monoclinic ordered In₀.₁₂₅Al₀.₈₇₅N (space group Pm)
functional: DD-r²SCANH
computed largest Eg near the Fermi energy: 4.831 eV
computed highest occupied to lowest unoccupied eigenvalue gap: 4.831 eV

cubic HgTe (mercury(II) telluride) (space group F4̄3m), antimony substituting for mercury (Sb_Hg), dopant: Sb, 6.25%
functional: DFT-HSE06
computed largest Eg near the Fermi energy: 0.489 eV
computed highest occupied to lowest unoccupied eigenvalue gap: 0.000 eV
measured: undoped HgTe (F-43m): band gap = 0 eV (a semimetal, at an unstated temperature)